Simulation summary

rVV10 gives PrB6 (space group Pm-3m, #221) a V/N of 10.2 A^3/atom. As measured, it has a volume of 10.00 Å³/atom (diffraction).

r2SCAN meta-GGA gives Th3P4-type Nd3Te4 a V/N of 31.2 A^3/atom. Measurements on Nd3Te4 (I-43d) find a volume of 29.95 Å³/atom (diffraction).

r2SCAN+D3 predicts that scheelite-type HfGeO4 has a V/N of 10.3 A^3/atom. In the lab, it shows a volume of 10.34 Å³/atom (diffraction).

LAK gives AlB2-type CrB2 (space group P6/mmm) a V/N of 8.0 A^3/atom. In the lab, it shows a volume of 7.82 Å³/atom (diffraction).

PET-MAD (a learned potential that was trained on r2SCAN), at its own relaxed structure and not DFT's predicts that ICl (space group P21/c, #14) has a V/N of 36.7 A^3/atom. In the lab, ICl (P21/c) shows a volume of 35.72 Å³/atom (diffraction).

DFT (PBEsol) predicts that tetragonal TlSe has a V/N of 27.6 A^3/atom. In experiments on it, the volume is 28.02 Å³/atom (diffraction).

DFT-LDA gives C40 TaSi2 a V/N of 14.0 A^3/atom. Experimentally, it has a volume of 14.47 Å³/atom (diffraction).

PBE+D3 gives Ba2NiWO6 (space group Fm-3m) a V/N of 13.1 A^3/atom. In experiments on Ba2NiWO6 (Fm-3m), the volume is 13.11 Å³/atom (diffraction).

DFT (PBE) gives CeNi2Al3 (space group P6/mmm, #191) a V/N of 16.3 A^3/atom.

optB88-vdW gives cubic TlMnCl3 a V/N of 24.8 A^3/atom.

rVV10 gives Ag3VO4 (space group C2/c, #15) a V/N of 14.9 A^3/atom. As measured, it has a volume of 14.58 Å³/atom (100 K, diffraction).

PBE0 predicts that RbAuI3 (space group C2/m, #12) has a V/N of 44.8 A^3/atom. Measurements on it find a volume of 40.85 Å³/atom (295 K, diffraction).